Computed values

Calculations on KBa$_{2}$BiO$_{5}$ in Immm, No. 71 (-1.5% biaxial strain in the (010) plane) with SG4 yield a volume per atom of 18.3 Å³/atom.
Calculations on Pt2Mo-type VNi$_{2}$ (+4.5% shear strain between [010] and [100]) with PBEsol+DMFT yield a largest long-lived d-shell local moment in the paramagnetic state of 0.223 Bohr magnetons, a highest instantaneous on-site magnetic moment of the d electrons of 1.900 Bohr magnetons and an effective mass enhancement of 1.399.
With DFT (PBEsol), we obtain for 33R-SiC in R3m a volume per atom of 10.4 Å³/atom. Experimentally, SiC (P3m1) has a volume of 10.33 Å³/atom (diffraction).
Calculations on MgPtGa in I4mm, No. 107 with r2SCAN meta-GGA yield a D(E) averaged from about 0.2 eV below to about 0.2 eV above E$_{F}$ of 0.262 states/eV per atom and a mean Fermi velocity ⟨v$_{F}$⟩ of 8.773 10⁵ m/s.
With PET-MAD-S 1.6 (machine-learned potential), we obtain for Ga$_{2}$Al$_{5}$P$_{4}$As$_{3}$ in R3m, No. 160 a volume per atom of 21.5 Å³/atom.
With DFT (PBEsol), we obtain for Mg$_{2}$RuH$_{6}$ in Fm$\bar{3}$m, No. 225 (at 3 GPa) a CBM effective mass of 0.69 m₀.
Calculations on Sr$_{2}$NbN$_{3}$ in C2/c, No. 15 with r2SCAN meta-GGA yield a cell length a of 6.021 Å, a lattice parameter b of 11.25 Å, a c of 12.57 Å, a crystallographic density D$_{x}$ of 4.840 g/cc, a ⟨d$_{NN}$⟩ of 2.149 Å and a β angle of the conventional unit cell of 92.50 degrees. In the lab, it shows a = 5.986, b = 11.227, c = 12.546 Å (cell quoted from ICSD 51028, on the paper's own axes).
With DFT (PBEsol), we obtain for Al$_{4}$Zr$_{2}$C$_{5}$ in R$\bar{3}$m, No. 166 (-0.75% biaxial strain in the (10-10) plane) a D(E) averaged from about 0.4 eV below to about 0.4 eV above E$_{F}$ of 0.175 states/eV per atom, a strain energy E$_{s}$ of 1.757 meV per atom and an average in-plane normal stress (+ tensile, − compressive) of -3.123 GPa.